Computed values

* HfSnO4 (Pnc2): HSE06 theoretical minimum direct band gap 4.84 eV, density ρ 8.30 g/cm3, formation energy with respect to competing phases 35 meV atom⁻¹
* antarcticite (CaCl2·6H2O): r2SCAN+D3 theoretical minimum direct band gap 5.57 eV
* CsTaSe3 (P63mc): HSE06 theoretical minimum direct band gap 0.55 eV
* hexagonal CsH4 (cesium hydride) (P63/m): HSE06 theoretical minimum direct band gap 3.48 eV
* orthorhombic Cs2TiS3 (cesium titanium sulfide) (Cmcm): HSE06 theoretical minimum direct band gap 2.23 eV
* tetragonal ZnGeN2 (P-4m2): HSE06 theoretical minimum direct band gap 2.50 eV [experiment: ZnGeN2 (orthorhombic, Pna21): band gap 3.3 eV (direct)]
* orthorhombic FeCeO3: r2SCANh theoretical minimum direct band gap 1.37 eV, density ρ 6.79 g/cm3 [experiment: density 6.827 g/cm³ (perovskite, from unit-cell volume)]
* cubic KRuO3 (potassium ruthenium oxide) (Pm-3m): HSE06 theoretical minimum direct band gap 1.41 eV
* rhombohedral Na3LaI6 (sodium lanthanum iodide) (R3): HSE06 theoretical minimum direct band gap 4.52 eV
* rhombohedral SrSnF6 (strontium tin fluoride) (R-3): HSE06 theoretical minimum direct band gap 8.12 eV
* tetragonal RbGaSe2 (rubidium gallium selenide) (I-42d): HSE06 theoretical minimum direct band gap 2.69 eV
* tetragonal RbInS2 (rubidium indium sulfide) (I-42d): HSE06 theoretical minimum direct band gap 2.88 eV
* monoclinic K4Cu3O6 (potassium copper oxide) (Cm): r²SCAN theoretical minimum direct band gap 0.54 eV
* orthorhombic RbCu2VS4 (rubidium copper vanadium sulfide) (Ama2): HSE06 theoretical minimum direct band gap 2.22 eV [experiment: band gap 1.45 eV (optical measurement)]
* MgTiSb2O6 (R3): HSE06 theoretical minimum direct band gap 3.87 eV
* rhombohedral RbTmS2 (rubidium thulium sulfide) (R-3m): HSE06 (remark: 4f levels left out) theoretical minimum direct band gap 3.99 eV
* triclinic Rb2BiAuO4 (rubidium bismuth gold oxide) (P-1): r²SCAN theoretical minimum direct band gap 2.29 eV
* RbTe (Pbam): HSE06 theoretical minimum direct band gap 1.70 eV
* hexagonal RbBrCl2 (P6222): HSE06 theoretical minimum direct band gap 3.29 eV
* elpasolite AlLiK2F6: HSE06 theoretical minimum direct band gap 10.22 eV
* rhombohedral Ba5I2O12 (R-3m), without spin polarization: PBE theoretical minimum direct band gap 2.40 eV
* orthorhombic Rb2TlInH4 (rubidium thallium indium hydride) (Pmc21): HSE06 theoretical minimum direct band gap 1.25 eV, theoretical band gap with SOC 1.23 eV, density ρ 4.20 g/cm3, formation energy with respect to competing phases 30 meV atom⁻¹
* tetragonal CdIn2Cl4 (cadmium indium chloride) (I4/mmm): HSE06 theoretical minimum direct band gap 3.27 eV
* La2NiO4 (I4/mmm): r²SCAN theoretical minimum direct band gap 1.47 eV